First-principles data

rhombohedral SnMnF₆ (R-3) / r²SCAN (remark: not the ground state; doubtful: two programs disagree under PBEsol) / lattice constant a 5.295 Å; vs observed: a = 5.41, c = 14.136 Å
tetragonal Fe₂BaC₂ (I4/mmm), +1.5% biaxial strain in the (001) plane / r²SCAN / lattice constant a 3.555 Å / lattice constant c 11.12 Å / density 6.448 g/cm³ / mean distance to the nearest neighbour 2.183 Å / shortest distance from Fe to its first shell of neighbours 1.915 Å / longest distance from Fe to its first shell of neighbours 1.915 Å